Computed values

[r²SCAN+D3(BJ)-ATM] InCdTlI2Br4 (space group C2): lowest ω_opt(Γ) (< 0 if imaginary) = 26.37 cm⁻¹, orientationally averaged electronic relative permittivity ε_r,∞ = 4.163, long-wavelength refractive index n_∞ averaged over polarisation directions = 2.040
[r²SCAN] ordered ThNBr0.75Cl0.25 (space group I4mm): volume = 21.3 Å³ per atom
[PET-OMat-S (machine-learned potential)] Pb3O4 (space group Pbam), +1.5% uniaxial strain along [010]: energy difference ΔE with respect to the unstrained lattice = 0.785 meV atom⁻¹, tension-positive uniaxial stress = 0.931 GPa
[optB88-vdW] AlN (space group F-43m): volume = 10.8 Å³ per atom; vs experiment: AlN (P63mc): volume = 10.43 Å³/atom (diffraction)
[r²SCAN] Ga3Rh2Ni (space group P4/mmm): ρ = 10.07 g/cm3, ⟨d_NN⟩ = 2.552 Å, a-axis lattice constant = 2.996 Å, unit-cell parameter c = 8.705 Å, average distance from the Ni site to its 8 nearest neighbors = 2.507 Å
[HSE06] AlInO3 (space group P2_1/m): formation energy = -2.36 eV per atom
[MACE-MPA-0 (machine-learned potential)] RuYLa2Ca (space group P4/mmm): volume = 35.0 Å³ per atom
[WC] ordered InAs0.25Sb0.75 (space group Amm2): theoretical bandgap energy = 0.00 eV